Simulation summary

crystal  space group  system  functional  result  measured
Ti2N2O  Cmc21  -  GGA-PBE  a 10.10 Å; lattice constant b 6.052 Å; lattice parameter c 5.465 Å; mass per unit volume 2.779 g cm⁻³; average nearest-neighbour interatomic distance 1.860 Å; minimum first-shell coordination distance d_min of Ti 1.826 Å  -
Ba10N5ClBr4  R-3m  -  GGA-PBEsol  a 4.104 Å; lattice parameter c 117.0 Å; mass per unit volume 5.249 g cm⁻³; average nearest-neighbour interatomic distance 2.940 Å; minimum first-shell coordination distance d_min of N 2.789 Å; maximum first-shell N–neighbour separation r_max 2.790 Å  -
Lu12V3In2  I4/mmm  -  GGA-PBE  a 9.675 Å; lattice parameter c 9.408 Å  -
ScVPSb  P63mc  -  GGA-PBE  a 3.633 Å; lattice parameter c 13.07 Å; mass per unit volume 5.525 g cm⁻³; average nearest-neighbour interatomic distance 2.522 Å; minimum first-shell coordination distance d_min of V 2.384 Å; maximum first-shell V–neighbour separation r_max 2.384 Å  -
Gd2Zn6Ge3  P-62m  -  PBE+U  a 7.624 Å; lattice parameter c 4.059 Å  a = 7.594, c = 4.029 Å (X-ray powder diffraction)
Ag2Cu2Al  I4mm  ε_biax = -2.4% in the (001) plane  GGA-PBEsol  a 2.909 Å; lattice parameter c 16.62 Å; mass per unit volume 8.732 g cm⁻³; average nearest-neighbour interatomic distance 2.568 Å; minimum first-shell coordination distance d_min of Ag 2.656 Å; maximum first-shell Ag–neighbour separation r_max 3.245 Å  -
WMoO6  P4/mmm  at 8 GPa  r2SCAN meta-GGA  a 3.762 Å; lattice parameter c 7.524 Å; mass per unit volume 5.860 g cm⁻³; average nearest-neighbour interatomic distance 1.879 Å; minimum first-shell coordination distance d_min of Mo 1.875 Å; maximum first-shell Mo–neighbour separation r_max 1.881 Å  -
Sc2Ni2SnTe  R3m  -  GGA-PBEsol  a 4.281 Å; lattice parameter c 20.97 Å; mass per unit volume 6.792 g cm⁻³; average nearest-neighbour interatomic distance 2.583 Å  -
Fe4PtNi3  C2/m  -  GGA-PBE  a 8.165 Å; lattice constant b 3.625 Å; lattice parameter c 7.239 Å; mass per unit volume 10.28 g cm⁻³; average nearest-neighbour interatomic distance 2.508 Å; interaxial angle β in the conventional cell 116.3 deg  -
HfGeSi2O8  Imm2  20 GPa  GGA-PBEsol  a 6.002 Å; lattice constant b 6.212 Å; lattice parameter c 5.728 Å; mass per unit volume 6.769 g cm⁻³; average nearest-neighbour interatomic distance 1.780 Å; minimum first-shell coordination distance d_min of Hf 1.964 Å  -
InGaP2  P3m1  under uniaxial strain of -1.6% in the [0001] direction  DFT-LDA  a 3.969 Å; lattice parameter c 12.89 Å; mass per unit volume 4.656 g cm⁻³; average nearest-neighbour interatomic distance 2.390 Å; minimum first-shell coordination distance d_min of P 2.322 Å; maximum first-shell P–neighbour separation r_max 2.505 Å  -
InGa2N2As  I-4m2  -  GGA-PBE  a 3.615 Å; lattice parameter c 15.42 Å; mass per unit volume 5.886 g cm⁻³; average nearest-neighbour interatomic distance 2.151 Å  -
NbCrCSi  R3m  6 GPa  GGA-PBE  a 2.970 Å; lattice parameter c 19.13 Å; mass per unit volume 6.306 g cm⁻³; average nearest-neighbour interatomic distance 2.166 Å; average of the 3 shortest interatomic distances from the Nb site 2.173 Å  -
LiLaPbP2  Pmmm  +1.5% uniaxial strain along [100]  GGA-PBE  a 4.141 Å; lattice constant b 4.152 Å; lattice parameter c 6.513 Å; mass per unit volume 6.152 g cm⁻³; average nearest-neighbour interatomic distance 2.709 Å; minimum first-shell coordination distance d_min of La 3.144 Å  -
GeSi3  R-3m  -  GGA-PBE  a 3.911 Å; lattice parameter c 38.32 Å; mass per unit volume 3.079 g cm⁻³; average nearest-neighbour interatomic distance 2.379 Å  -
NaLiNb2O6  R3  -  r2SCAN meta-GGA  a 5.327 Å; lattice parameter c 13.87 Å; mass per unit volume 4.555 g cm⁻³; average nearest-neighbour interatomic distance 1.951 Å; minimum first-shell coordination distance d_min of Na 2.278 Å; maximum first-shell Na–neighbour separation r_max 2.464 Å  -
BaSrRu2O6  Fm-3m  at 7.5 GPa  GGA-PBE  a 7.892 Å; mass per unit volume 7.068 g cm⁻³; average nearest-neighbour interatomic distance 2.136 Å; average of the 6 shortest interatomic distances from the Ru site 1.973 Å  -
Ni5Ga3  Cmmm  -  GGA-PBE  a 6.777 Å; lattice constant b 7.551 Å; lattice parameter c 3.751 Å; mass per unit volume 8.696 g cm⁻³; average nearest-neighbour interatomic distance 2.474 Å; minimum first-shell coordination distance d_min of Ga 2.415 Å  a = 6.72, b = 7.53, c = 3.77 Å (diffraction, on the paper's own axes)
β-LiAl  Fd-3m  -  GGA-PBEsol  a 6.320 Å; mass per unit volume 1.785 g cm⁻³; average nearest-neighbour interatomic distance 2.737 Å  a = 6.37 Å (NaTl type, 300 K), density 1.725 g/cm³ (δ, cubic)
CuO  P42/mmc  -  GGA-PBE  a 2.958 Å; lattice parameter c 5.179 Å; mass per unit volume 5.830 g cm⁻³; average nearest-neighbour interatomic distance 1.966 Å  CuO (C2/c): density 6.49 g/cm³
Mo3S4Te2  -  sheet  GGA-PBEsol  a 3.254 Å; lattice constant b 16.79 Å; average nearest-neighbour interatomic distance 2.458 Å; thickness t measured between outermost atomic centres 3.519 Å; minimum first-shell coordination distance d_min of Mo 2.375 Å; maximum first-shell Mo–neighbour separation r_max 2.700 Å  -
CaAl2HfO6  R32  5 GPa  r2SCAN meta-GGA  a 5.162 Å; lattice parameter c 12.39 Å; mass per unit volume 6.423 g cm⁻³; average nearest-neighbour interatomic distance 1.915 Å; minimum first-shell coordination distance d_min of O 1.835 Å; maximum first-shell O–neighbour separation r_max 2.028 Å  -
AuGa3  Fm-3m  -  GGA-PBE  a 6.682 Å; mass per unit volume 9.041 g cm⁻³; average nearest-neighbour interatomic distance 2.893 Å  -
K5LiSe3  P-62m  at 3 GPa  GGA-PBE  a 8.428 Å; lattice parameter c 4.418 Å; mass per unit volume 2.684 g cm⁻³; average nearest-neighbour interatomic distance 2.861 Å; minimum first-shell coordination distance d_min of Se 2.452 Å; maximum first-shell Se–neighbour separation r_max 2.452 Å  -
Nb4C2PS  P-6m2  ε_biax = -1.2% in the (0001) plane  GGA-PBE  a 3.263 Å; lattice parameter c 11.78 Å; mass per unit volume 7.014 g cm⁻³; average nearest-neighbour interatomic distance 2.303 Å; minimum first-shell coordination distance d_min of S 2.620 Å; maximum first-shell S–neighbour separation r_max 2.620 Å  -
MoSeTe  P-6m2  under uniaxial strain of +1.5% in the [1-100] direction  PBE+D3(BJ)  a 3.414 Å; lattice parameter c 13.14 Å; mass per unit volume 7.643 g cm⁻³; average nearest-neighbour interatomic distance 2.621 Å; minimum first-shell coordination distance d_min of Se 2.549 Å; maximum first-shell Se–neighbour separation r_max 2.561 Å  -
WPt  Pmma  ε_biax = -1% in the (100) plane  r2SCAN meta-GGA  a 4.517 Å; lattice constant b 2.714 Å; lattice parameter c 4.924 Å; mass per unit volume 20.84 g cm⁻³; average nearest-neighbour interatomic distance 2.714 Å; minimum first-shell coordination distance d_min of Pt 2.714 Å  -
NbW3  Cmmm  ε_biax = -3% in the (001) plane  GGA-PBEsol  a 3.079 Å; lattice constant b 4.354 Å; lattice parameter c 9.254 Å; mass per unit volume 17.25 g cm⁻³; average nearest-neighbour interatomic distance 2.666 Å; minimum first-shell coordination distance d_min of Nb 2.666 Å  -
ZnAl2  P-3m1  -  GGA-PBE  a 2.826 Å; average nearest-neighbour interatomic distance 2.826 Å; minimum first-shell coordination distance d_min of Zn 2.826 Å  -
Mg3Mn3CoO8  C2/m  -  PBE+U  a 10.41 Å; lattice constant b 6.077 Å; lattice parameter c 6.150 Å; interaxial angle β in the conventional cell 126.1 deg  -
Fe3Co3Zn2C2  P4mm  -  GGA-PBEsol  a 3.706 Å; lattice parameter c 7.418 Å; mass per unit volume 8.133 g cm⁻³; average nearest-neighbour interatomic distance 2.000 Å; minimum first-shell coordination distance d_min of C 1.844 Å; maximum first-shell C–neighbour separation r_max 1.865 Å  -
HfZrTi2Si4  Pm  -  DFT-LDA  a 5.083 Å; lattice constant b 3.664 Å; lattice parameter c 6.620 Å; mass per unit volume 6.435 g cm⁻³; average nearest-neighbour interatomic distance 2.500 Å; interaxial angle β in the conventional cell 90.11 deg  -